First-principles data

With PBEsol, we obtain for V2Cr2Al5 (Immm) (-1% biaxial strain in the (001) plane) a volume of 13.6 Å³ per atom.
Calculations on ZrTiPd2Si4 (No. 6) with PET-OMAD-S (machine-learned potential) yield a volume of 15.2 Å³ per atom.
With rMS-RPBEl, we obtain for CoIrNi4Zn2C2 (No. 139) a volume of 10.9 Å³ per atom.
With LDA, we obtain for Hf2ZrCr3N6 (No. 189) a volume of 9.6 Å³ per atom.
With PET-OMat-S (machine-learned potential), we obtain for W4CuAgGa2 (Pm) a volume of 15.9 Å³ per atom.
With SevenNet-l3i5 (machine-learned potential), we obtain for Heusler TiCu2Al a volume of 13.7 Å³ per atom. Experiment gives TiCu2Al (Fm-3m) a volume of 13.66 Å³/atom (diffraction).
With MS1, we obtain for CoNi2Li (No. 123) a volume of 11.1 Å³ per atom.
Calculations on AlB2-type tantalum diboride with PET-MAD-S 1.6 (machine-learned potential) yield a volume of 9.1 Å³ per atom. Measurements on it find a volume of 8.90 Å³/atom (diffraction).
Calculations on B8 barium oxide ((10-10) plane strained biaxially by -2%) with HSE06 yield a volume of 19.9 Å³ per atom.
Calculations on Co8Ni (No. 139) with r2SCAN yield a volume of 10.8 Å³ per atom.
With MACE-MPA-0 (machine-learned potential), we obtain for Sc6N (No. 162) a volume of 21.1 Å³ per atom.
Calculations on ThFe2Si2 (No. 139) (ε_[100] = -3.6%, uniaxial) with PET-OMat-S (machine-learned potential) yield a volume of 15.5 Å³ per atom.